DFT results

Crystal & Space group & Theory & Result & experiment \\
\hline
Zr3Te2 & I4/mmm & optB86b-vdW & magnetization M 0.0 μ_B/atom & - \\
MoNi20Zn2B6 & Fm-3m & DFT-r2SCAN & density ρ 8.60 g/cm³; decomposition energy (negative if stable) 3 meV atom⁻¹; cohesive energy of the solid 5.04 eV atom⁻¹; density of states at the Fermi energy 0.49 per eV per atom & - \\
Ni2TiSn & P4/mmm & DFT-r2SCAN & mean atomic volume 15 Å^3/atom & Ni2TiSn (Fm-3m): volume = 14.11 Å³/atom (diffraction) \\
GaSnSbO6 & P4_2nm & DFT (LDA) & calculated lowest direct bandgap 1.30 eV & - \\